When La₅Ni₂Ga₂Si₄ClF (R3m, rhombohedral) is calculated with r2SCAN+rVV10, the atomic volume is 21.7 Å³ per atom.

We ran r2SCAN+rVV10 on Ta₂Mo₂O₁₁ (R3̄m, rhombohedral) and found that its atomic volume is 15.2 Å³ per atom.

We ran DFT-PBEsol on Hf₃MnCu₃Be₂ (P6̄2m, hexagonal) and found that its atomic volume is 14.0 Å³ per atom.

When BaSi4O9 (P-6c2) is calculated with DFT-r2SCAN, the atomic volume is 12.3 Å³ per atom.

When Ca₁₁Pd₂Ge₁₇O₄₈ (P1, triclinic) is calculated with DFT-HSE06, the atomic volume is 11.6 Å³ per atom.

We ran DFT-r2SCAN on ordered Mg₀.₇₅Zn₀.₂₅O (Cmmm, orthorhombic) and found that its atomic volume is 9.4 Å³ per atom.

We ran r2SCAN+rVV10 on In3Al3SiS8 (P4222) and found that its atomic volume is 23.5 Å³ per atom.

We ran DFT-r2SCAN on MgSc4Al6O16 (Cm) and found that its atomic volume is 11.1 Å³ per atom.

We ran DFT-r2SCAN on Sc₁₂Hf₆Ti₆C₁₇ (P3̄m1, trigonal) and found that its atomic volume is 14.4 Å³ per atom.

When PrRu₂Si₂ (I4/mmm, tetragonal) is calculated with DFT-r2SCAN, the atomic volume is 17.5 Å³ per atom.

When TlFe(BO₃)₂ (R3̄, rhombohedral) is calculated with r2SCAN+U, the atomic volume is 10.2 Å³ per atom.

When CdV₇F₁₆ (Immm, orthorhombic) is calculated with r2SCAN+U, the atomic volume is 12.8 Å³ per atom.

When Na₆Bi₂O (C2/m, monoclinic) is calculated with r2SCAN+rVV10, the atomic volume is 24.6 Å³ per atom.

Measurements on TiTe (P63/mmc) find a volume of 20.34 Å³/atom (diffraction). We ran DFT-PBEsol on TiTe (P6̄m2, hexagonal) and found that its atomic volume is 20.4 Å³ per atom.

When Mg₃₀SnSe₃₂ (Amm2, orthorhombic) is calculated with r2SCAN+rVV10, the atomic volume is 20.7 Å³ per atom.

We ran DFT-r2SCAN on AlGe₁₄P (Pm, monoclinic) and found that its atomic volume is 22.6 Å³ per atom.

When LiZnVO₄ (R3, rhombohedral) is calculated with DFT-r2SCAN, the atomic volume is 12.9 Å³ per atom.

When Pb₄Ho₃ScO₁₄ (R3̄m, rhombohedral) is calculated with DFT-r2SCAN, the atomic volume is 13.4 Å³ per atom.

We ran DFT-r2SCAN on Ni₇Pt₄ (P1̄, triclinic) and found that its atomic volume is 12.6 Å³ per atom.

As measured, K2Mo2O7 (P-1) has a volume of 15.79 Å³/atom (diffraction). When K2Mo2O7 (P-1) is calculated with DFT-PBEsol, the atomic volume is 15.8 Å³ per atom.

When sulvanite-type Cu₃VTe₄ is calculated with r2SCAN+rVV10, the atomic volume is 25.0 Å³ per atom.

When HfSiPO₂N₃ (P2₁/c, monoclinic) is calculated with DFT-r2SCAN, the atomic volume is 10.7 Å³ per atom.

We ran r2SCAN+rVV10 on InSnF₇ (P2₁, monoclinic) and found that its atomic volume is 13.1 Å³ per atom.

We ran r2SCAN+rVV10 on Y2C2Sb (C2/m) and found that its atomic volume is 19.8 Å³ per atom.

When CsCu₂TaS₄ (Ama2, orthorhombic) is calculated with r2SCAN+rVV10, the atomic volume is 24.7 Å³ per atom.

When LiB₂₆N₂₆ (P1̄, triclinic) is calculated with r2SCAN+D4, the atomic volume is 8.7 Å³ per atom.

When Se₈S (C2, monoclinic) is calculated with r2SCAN+rVV10, the atomic volume is 26.6 Å³ per atom.

We ran DFT-r2SCAN on Sc₃Zr₅N₈ (R3̄m, rhombohedral) and found that its atomic volume is 11.8 Å³ per atom.

We ran DFT-HSE06 on SrCa₂ONF (Pnma, orthorhombic) and found that its atomic volume is 15.9 Å³ per atom.

When Hf3Bi2N2 (P63/mmc) is calculated with DFT-r2SCAN, the atomic volume is 18.8 Å³ per atom.

When Li₅Ba₆Cu₅CdGe₄Si₂S₂₄ (P1, triclinic) is calculated with DFT-r2SCAN, the atomic volume is 22.8 Å³ per atom.

When ZrAs₂O₅ (P1̄, triclinic) is calculated with r2SCAN+rVV10, the atomic volume is 14.1 Å³ per atom.